Crystal; Space group; System; Theory; Remark; Result; measured
Ba3F2O3Rb2; I4/mmm, tetragonal; -; DFT-r2SCAN; -; "density ρ 5.14 g/cm^3; E_hull (compound itself excluded from the hull) 19 meV per atom; cohesive energy 4.57 eV per atom"; -
CrF4Li2; I-4, tetragonal; -; r2SCAN+U; -; "largest local moment 3.04 μB; Js 0.54 T; min(E_non-FM) − EFM 3 meV per magnetic atom"; -
InLiSn2; P4_2/ncm, tetragonal; -; DFT-r2SCAN; -; net magnetic moment μ 0.00 μB/atom; -
Ni3S4U; Pm-3n, cubic; -; DFT-r2SCAN; -; net magnetic moment μ 0.27 μB/atom; -
Ir2Sr; P6_3/mmc, hexagonal; -; DFT-r2SCAN; -; volume per atom 18.9 Å^3/atom; -
Bi2F17Fe3Na2; P-1, triclinic; -; r2SCAN+rVV10; -; "density ρ 4.77 g/cm^3; E_hull (compound itself excluded from the hull) 47 meV per atom; cohesive energy 4.23 eV per atom"; -
CaF6LiSc; P-31c, trigonal; compare: mixture; BEEF-vdW; -; "E_f (BEEF-vdW) -3.877 eV per atom; σ(ΔEf) over the BEEF-vdW ensemble 0.258 eV per atom; spread of ΔE = E − E(competing-phase mixture) 36 meV per atom; fraction of ensemble samples in which its formation from the competing phases is energetically favourable 81 %"; -
CaNa2S2; Pbcn, orthorhombic; -; r2SCAN+rVV10; -; "density ρ 2.00 g/cm^3; E_hull (compound itself excluded from the hull) 153 meV per atom; cohesive energy 3.73 eV per atom"; -
orthorhombic barium orthosilicate; -; -; DFT-r2SCAN; -; calculated smallest direct band-gap energy Eg,dir 5.40 eV; -
AlBaGaSe4; I-4, tetragonal; -; DFT-HSE06; -; enthalpy of formation -1.32 eV per atom; -
Bi6La6Pd7; Cm, monoclinic; spin-unpolarized; DFT-r2SCAN; -; "density ρ 9.31 g/cm^3; cohesive energy 4.49 eV per atom"; -
Ca2CeO5Sc; Cmcm, orthorhombic; -; r2SCAN+U; -; volume per atom 13.6 Å^3/atom; -
H6Ni2Yb; C2/m, monoclinic; -; DFT-r2SCAN; -; enthalpy of formation -0.33 eV per atom; -
Ho3IO8; R-3m, rhombohedral; -; DFT-PBE; -; volume per atom 13.1 Å^3/atom; -
Heusler Fe2TiSn; Fm-3m; no spin; DFT-r2SCAN; -; "density ρ 8.60 g/cm^3; cohesive energy 4.39 eV per atom"; -
GaRbS3; P2_1/c, monoclinic; -; r2SCAN+rVV10; -; volume per atom 26.9 Å^3/atom; -
MnNbW8; R3m, rhombohedral; -; DFT-r2SCAN; -; B0 271 GPa; -
CeCu3Ir4O12; Im-3, cubic; -; r2SCAN+U; the magnetic order is undecided; net magnetic moment μ 0.00 μB/atom; -
Bi2Ga2Sn; R3m, rhombohedral; -; DFT-r2SCAN; -; volume per atom 32.9 Å^3/atom; -
ottemannite (tin sesquisulfide); -; -; DFT-PBE; -; volume per atom 25.6 Å^3/atom; volume = 23.28 Å³/atom (diffraction)
ErPdSn; P-62m, hexagonal; -; DFT-PBE; -; B0 97 GPa; -
CdS (cadmium sulfide); Cmcm, orthorhombic; -; DFT-PBE; -; volume per atom 25.6 Å^3/atom; CdS (F-43m): volume = 24.81 Å³/atom (diffraction)
Bi2MnFeO6; C2/m; -; r2SCAN+U; -; "density ρ 7.20 g/cm^3; E_hull (compound itself excluded from the hull) 16 meV per atom"; -
AgCCr2; P-6m2, hexagonal; -; DFT-r2SCAN; -; "density ρ 7.37 g/cm^3; E_hull (compound itself excluded from the hull) 210 meV per atom; cohesive energy 4.16 eV per atom; density of states at the Fermi level 0.51 per eV per atom"; -
AlAs2K2Na; Ibam, orthorhombic; -; DFT-r2SCAN; -; "density ρ 2.84 g/cm^3; E_hull (compound itself excluded from the hull) -62 meV per atom; cohesive energy 2.75 eV per atom"; density = 2.85 g/cm³ (orthorhombic, X-ray density)
NaMgI3; R-3; -; DFT-r2SCAN; -; net magnetic moment μ 0.00 μB/atom; -
Pu3Si; Pm-3m; -; DFT-r2SCAN; -; volume per atom 23.8 Å^3/atom; -
pyrochlore ytterbium titanate; -; -; DFT-r2SCAN; -; enthalpy of formation -3.44 eV per atom; -
GeP (germanium phosphide); C2/m, monoclinic; -; DFT-r2SCAN; -; "shear modulus of elasticity 16 GPa; E 37 GPa"; -
YRhIr; Imma; -; DFT-r2SCAN; -; "density ρ 12.01 g/cm^3; E_hull (compound itself excluded from the hull) -7 meV per atom; cohesive energy 6.39 eV per atom; density of states at the Fermi level 0.49 per eV per atom"; -
IrO5Ra2; P4/mmm, tetragonal; -; DFT-r2SCAN; -; "largest local moment 1.01 μB; Js 0.00 T; min(E_non-FM) − EFM -67.6 meV per magnetic atom"; -
LiFeO2; P-31m; -; the learned potential PET-OMATPES, at its own relaxed structure and not DFT's; -; "V0 (MLIP-relaxed structure) 8.58 Å^3/atom; E_f (MLIP energies, MLIP-relaxed geometries) -1.776 eV per atom; MLIP energy above competing phases (MLIP-relaxed structures) 86 meV per atom"; LiFeO2 (cubic, Fm-3m): formation enthalpy = -769 kJ/mol (298 K)